DFT results

| formula | space group | case | expt. | method | remark | result |
|---|---|---|---|---|---|---|
| Pb2Se3Sn | No. 139 | - | - | GGA-PBEsol | without LO-TO splitting | highest phonon wavenumber at q = 0 (without LO–TO splitting) 126 cm⁻¹ |
| ZnO | F-43m | +1.5% biaxial strain in the (001) plane | unstrained ZnO (hexagonal, P63mc): density 5.66 g/cm³ | GGA-PBEsol | - | density ρ 5.674 g/cc; ⟨dNN⟩ 1.978 Å; d_min(O–first shell) 1.978 Å; distance from O to its farthest first-shell neighbor 1.978 Å; strain perpendicular to the (001) plane -2.388 % |
| Na2CuO2 | I4/mmm | - | - | SevenNet-l3i5 (machine-learned potential) | - | ΔHf -1.06 eV/atom |
| MoVC2 | P-3m1 | - | - | GGA-PBEsol | - | electrical resistivity at 300 K 34.1 μΩ cm |
| BInNSb | No. 160 | - | - | PET-OMAD-S (machine-learned potential) | - | G_VRH 42.99 GPa; Hill Young's modulus EH 112.2 GPa; single-crystal elastic constant C11 173.7 GPa; single-crystal elastic constant C12 61.52 GPa; single-crystal elastic constant C13 47.37 GPa; single-crystal elastic constant C33 201.1 GPa |
| D022 VPt3 | I4/mmm | - | VPt3 (phase not stated): ordered moment 1 μB (for V, 1.7 K, atomically ordered) | r²SCAN | - | average DOS within approximately ±0.2 eV of the Fermi level 0.759 states/eV per atom; mean Fermi velocity ⟨vF⟩ 3.780 10⁵ m/s; spin polarization near the Fermi level 43.20 %; largest local spin magnetic moment μ_spin 1.272 μB |
| MgRu | No. 187 | - | - | GGA-PBEsol | - | ΔHf 0.23 eV/atom |
| copper (Cu) | - | biaxially strained by +1.6% in the (001) plane | - | MACE-MPA-0 (machine-learned potential) | - | E_strain 1.643 meV per atom; mean biaxial stress (tension positive) 1.308 GPa |
| CoSiV | No. 216 | - | - | PET-OMAD-S (machine-learned potential) | - | polycrystalline longitudinal sound velocity 7.482 km s⁻¹; isotropic aggregate VS 4.153 km s⁻¹; Debye characteristic temperature from elastic data 587.7 K |
| CsCl-type ruthenium aluminide | - | - | density 7.87 g/cm³ (CsCl type (B2), theoretical density), a = 2.992 Å (diffraction) | GGA-PBEsol | - | density ρ 8.066 g/cc; ⟨dNN⟩ 2.577 Å; unit-cell parameter a 2.976 Å; ⟨dNN⟩ (Ru site, 8-fold coordination) 2.577 Å |
| A15 Ta3Si | Pm-3n | - | Ta3Si (PTi3 type, P42/n): density 14.11 g/cm³ | GGA-PBEsol | - | density ρ 14.51 g/cc; ⟨dNN⟩ 2.612 Å; unit-cell parameter a 5.074 Å; ⟨dNN⟩ (Ta site, 14-fold coordination) 2.949 Å |
| Sr2PdSe3 | Immm | - | - | TPSS | - | average DOS within approximately ±0.2 eV of the Fermi level 0.441 states/eV per atom |
| antifluorite magnesium silicide | - | - | smallest direct gap 2.17 eV (roughly, at 77 K, by reflectivity) | GGA-PBE | - | calculated minimum direct band gap 1.853 eV |
| zinc-blende copper(I) bromide | - | - | band gap 3.08 eV | revPBE | - | calculated E_gap 0.59 eV |
| rhombohedral antimony | No. 166 | - | - | GGA-PBE | doubtful | average DOS within approximately ±0.2 eV of the Fermi level 0.064 states/eV per atom |
| antifluorite sodium oxide | - | - | volume 14.25 Å³/atom (diffraction) | GGA-PBEsol | - | cell volume per atom 14.1 Å³ per atom |